Computed values

| crystal | space group | theory | shear modulus μ [GPa] | modulus of elasticity in tension [GPa] | experimental value |
|---|---|---|---|---|---|
| inverse perovskite LiBaF3 | - | r2SCAN | 49 | 123 | shear modulus = 45.78 GPa (cubic, 293 K, Hill average of single-crystal elastic constants, ultrasonic pulse) |
| Nb5Si3 | I4/mcm, tetragonal | r2SCAN | 135 | 332 | Young's modulus = 330 GPa |
| NaCl-type MnTe | - | r2SCAN | 34 | 84 | MnTe (F-43m): Young's modulus = 34 GPa (film, nanoindentation on the) |
| GdMo2SbO9 | C2/c, monoclinic | r2SCAN+U | 27 | 70 | - |